Calculated properties

## In2AlGaPAs3 (Cm)
B3PW91 results
calculated smallest direct gap: 1.555 eV

## GaAl6BN8 (F-43m), at 6 GPa
TASK results
calculated smallest direct gap: 4.521 eV

## trigonal ZrPt2S3Se3 (P3m1)
optB88-vdW results
calculated smallest direct gap: 0.894 eV

## tetragonal cesium lithium oxide CsLiO (P4/nmm)
B3PW91 results
calculated smallest direct gap: 3.364 eV

## orthorhombic SO2 (P2_12_12_1)
PBEsol+D3(BJ) results
calculated smallest direct gap: 3.160 eV

## Al2SSe2 (C2/m)
HSE06+D3(BJ) results
calculated smallest direct gap: 2.926 eV

## tetragonal aluminum selenide Al2Se5 (I4/m)
r2SCAN+D3(BJ)-ATM results
calculated smallest direct gap: 2.160 eV

## tetragonal CsBe4P2As (P4/mmm)
PBEsol+D3(BJ) results
calculated smallest direct gap: 0.720 eV

## monoclinic Al8P5Sb3 (Pm), cell parameters taken from Ga8P5Sb3
ωB97X results
calculated smallest direct gap: 5.278 eV

## tetragonal SnGeSi4 (I-4m2), -2.25% (001) biaxial strain
GGA-PBEsol results
remark: doubtful: the gap is so narrow that the bands may be crossed or inverted
calculated smallest direct gap: 0.250 eV

## B2PAs (P-4m2), at 4 GPa
AM05 results
calculated smallest direct gap: 1.199 eV

## AsP3 (R3)
PBE0 results
calculated smallest direct gap: 2.775 eV

## monoclinic ScSbV2O8 (P2)
B3PW91 results
calculated smallest direct gap: 3.984 eV

## rhombohedral magnesium telluride MgTe (R-3m), uniaxial strain ε = -1% along [11-20]
CAM-B3LYP results
calculated smallest direct gap: 5.590 eV
measured: unstrained MgTe (F-43m): band gap = 3.5 eV (quoted in the Experimental column of Table 1)

## monoclinic Cu2MgSnSSe3 (Cm)
AM05 results
remark: doubtful: the gap is so narrow that the bands may be crossed or inverted
calculated smallest direct gap: 0.058 eV

## Sc6WO12 (R-3)
HISS results
calculated smallest direct gap: 5.748 eV

## monoclinic K2NaH2F (Cm), +2.4% biaxial (001) strain at constant perpendicular cell length
GW (G0W0@r2SCAN) results
calculated smallest direct gap: 6.262 eV

## La3YSe6 (P3m1)
HSE results
calculated smallest direct gap: 2.549 eV

## BaCaBiTaO6 (Cm)
evGW0@PBEsol results
calculated smallest direct gap: 4.036 eV

## tetragonal AuCu2PS4 (I-42m)
GW (G0W0@PBE) results
calculated smallest direct gap: 1.536 eV

## trigonal HgB2C8N8 (P-3m1)
DFT-LDA results
calculated smallest direct gap: 4.619 eV

## rhombohedral mercury lead fluoride HgPbF6 (R-3)
DD-RSH-CAM results
calculated smallest direct gap: 5.740 eV

## orthorhombic yttrium scandium indium nitride YScInN3 (Imm2), -1.5% biaxial (001) strain at constant perpendicular cell length
vdW-DF-cx results
calculated smallest direct gap: 1.414 eV

## monoclinic zirconium selenide ZrSe3 (P2_1/m), +3% biaxial (001) strain at constant perpendicular cell length
HSE06+D3(BJ) results
calculated smallest direct gap: 1.475 eV
strain-induced change in total energy: 17.87 meV per atom
mean in-plane stress σ∥ (positive = tensile): 3.954 GPa

## cubic Li-Hf-Pt-In compound LiHfPtIn (F-43m)
GW (G0W0@HSE06) results
calculated smallest direct gap: 2.385 eV

## rhombohedral CS14 (R-3m)
r2SCAN+D4 results
calculated smallest direct gap: 2.810 eV

## 2H-YCuO2 (P63/mmc), at 5 GPa
GLLB-SC results
calculated smallest direct gap: 5.035 eV

## rhombohedral In3Al2P3As2 (R3m)
r2SCAN0 results
calculated smallest direct gap: 2.359 eV

## rhombohedral lead lanthanum titanium oxide PbLa2TiO6 (R-3)
r2SCANh results
calculated smallest direct gap: 3.134 eV

## Ba2SrCaC4O12 (Pm)
DFT-LDA results
calculated smallest direct gap: 4.581 eV

## tetragonal Sr3Sc2O5S (P4/mmm), +2.25% biaxial (001) strain at constant perpendicular cell length
HSE results
calculated smallest direct gap: 4.418 eV

## monoclinic RuAsSe (P2_1/c), cell parameters taken from FeAsSe
DD-RSH-CAM results
calculated smallest direct gap: 1.654 eV